With r²SCAN, we obtain for As2BiLa4Te (#10) a cell volume per atom of 32.4 Å3/atom. Calculations on CrCu5 (#123) with MACE-MPA-0 (machine-learned potential) (remark: not the ground state) yield a cell volume per atom of 12.0 Å3/atom. With GGA-PBEsol, we obtain for As3B5NP (#44) a cell volume per atom of 11.5 Å3/atom. With PBEsol+D3(BJ), we obtain for CsF6InSn (#149) (remark: doubtful: it relaxed to a cell whose proportions differ from the given one's by over 8%) a cell volume per atom of 20.3 Å3/atom. With SevenNet-l3i5 (machine-learned potential), we obtain for NbNi2TiZn2 (#164) (-0.75% biaxial strain in the (0001) plane) a cell volume per atom of 13.9 Å3/atom. Measurements on BPd2 (Pnnm) find a volume of 12.47 Å³/atom (diffraction). Calculations on BPd2 (#58) with r²SCAN yield a cell volume per atom of 12.7 Å3/atom. Calculations on Br2GeI2Rb2 (#139) (+2% biaxial strain in the (001) plane) with r²SCAN yield a cell volume per atom of 40.8 Å3/atom. With r2SCAN+rVV10, we obtain for InAlS2 (I4/mcm) a cell volume per atom of 22.3 Å3/atom. With PET-OMat-S (machine-learned potential), we obtain for Ru3Ta8Zn (#123) (at 4 GPa) a cell volume per atom of 16.5 Å3/atom. With r²SCAN, we obtain for O6Pd2Sr (#162) a cell volume per atom of 13.9 Å3/atom. Calculations on O6ScSr2Ta (#123) (+1.5% uniaxial strain along [001]) with GGA-PBEsol yield a cell volume per atom of 13.3 Å3/atom. Calculations on AsC2GaV4 (#187) with HSE06 yield a cell volume per atom of 11.5 Å3/atom. With r²SCAN, we obtain for V5Rh6Ni (Immm) (-2% uniaxial strain along [100]) a cell volume per atom of 13.1 Å3/atom. Calculations on Au6In5 (#12) (-3% uniaxial strain along [100]) with GGA-PBEsol yield a cell volume per atom of 20.4 Å3/atom. Calculations on Au4In2La (#139) with N12 yield a cell volume per atom of 20.9 Å3/atom. Calculations on CTe2 (#64) (at 0.5 GPa) with LDA yield a cell volume per atom of 26.3 Å3/atom.